Task: estimate the rev-vdW-DF2 result for Cu₂CdSnO₄ (space group #99).
Answer: theoretical bandgap energy 0.00 eV

Q: What does DFT-PBEsol give for LaBrCl2 (space group Pm)?
A: The mean atomic volume is 27.1 Å³ per atom.

Q: What does DFT-PBEsol give for LaLuAl₂O₆ (space group #155) (uniaxially strained by -1% along [0001])?
A: The mean atomic volume is 10.3 Å³ per atom.

Task: estimate the PET-OMat-S+D3(BJ) (machine-learned potential) result for Sn₃S₂Se₄ (space group #12) (C2/m ordering, 44% unlike pairs).
Answer: mean atomic volume 24.8 Å³ per atom

Task: estimate the DFT-PBEsol result for HgMnSSe (space group P3m1) (remark: not the ground state).
Answer: mean atomic volume 24.9 Å³ per atom

When Cd0.25Zn0.75S (alloy, P63mc) is measured, the band gap is 3.2 eV (film, optical absorption).
Task: estimate the DFT-HSE06 result for CdZn3S4 (space group P3m1).
Answer: theoretical bandgap energy 2.84 eV

Task: estimate the PET-MAD-S 1.6 (machine-learned potential) result for MgCdHgSe₃ (space group #156).
Answer: Hill-averaged shear modulus G_H 15.39 GPa, isotropic Young's modulus in the Voigt–Reuss–Hill (VRH) scheme 41.67 GPa, elastic tensor component C11 73.07 GPa, elastic tensor component C12 37.87 GPa, elastic tensor component C13 32.63 GPa and elastic tensor component C33 76.16 GPa

Q: What does DFT (LDA) give for TiNbO4 (space group Cmmm) (+3% shear strain between [001] and [010])?
A: The D(E) averaged from about 0.2 eV below to about 0.2 eV above E_F is 0.562 states/eV per atom.